Simulation summary

Sn2MoS2 (space group P-6m2) was studied in r2SCAN+rVV10, where its volume equals 21.7 Å³ per atom.
Within r2SCAN, ScAlBr$_{6}$ (space group C2) is found to have a volume of 30.5 Å³ per atom.
AgAl$_{4}$ (space group P6$_{3}$/mmc) was studied in r2SCAN+rVV10, where its density equals 4.46 g/cm³, its energy above competing phases equals 9 meV/atom, its cohesive energy equals 3.64 eV/atom and its states at Fermi level equals 0.31 per eV per atom.
Within r2SCAN+rVV10, In3AsSe2Br2 (space group Imm2) is found to have a density of 4.97 g/cm³, an energy above competing phases of 44 meV/atom and a cohesive energy of 3.10 eV/atom.
Within r2SCAN, Rb$_{3}$Pb$_{3}$BiO$_{6}$ (space group R3) is found to have a density of 5.78 g/cm³, an energy above competing phases of 75 meV/atom and a cohesive energy of 3.63 eV/atom.
Within r2SCAN, Sr2Ge2TeO9 (space group I222) is found to have a calculated least direct gap of 2.44 eV.
InO(OH) (indium oxyhydroxide) (space group Pmn2$_{1}$) was studied in r2SCAN+rVV10, where its density equals 6.18 g/cm³ and its energy above competing phases equals -10 meV/atom. Measurements on it find a density of 6.25 g/cm³ (X-ray density).
LuTl$_{3}$ (space group Pm$\bar{3}$m) was studied in r2SCAN, where its calculated band gap equals 0.00 eV.
Within r2SCAN+U, Li$_{4}$Ni$_{3}$FeO$_{8}$ (space group P$\bar{1}$) is found to have a net magnetic moment of 0.00 μB per atom.
Within r2SCAN+rVV10, SrPbS2 (space group R-3m) is found to have a formation energy of -1.57 eV per atom.
Within r2SCAN+rVV10, chalcopyrite magnesium silicon phosphide (space group I$\bar{4}$2d) is found to have a volume of 20.7 Å³ per atom. As measured, MgSiP2 (I-42d) has a volume of 20.65 Å³/atom (diffraction).
Ca$_{3}$Y$_{5}$Cu$_{2}$Zn$_{2}$ (space group Pm) was studied in r2SCAN, where its density equals 4.29 g/cm³, its energy above competing phases equals 72 meV/atom, its cohesive energy equals 3.27 eV/atom and its states at Fermi level equals 0.69 per eV per atom.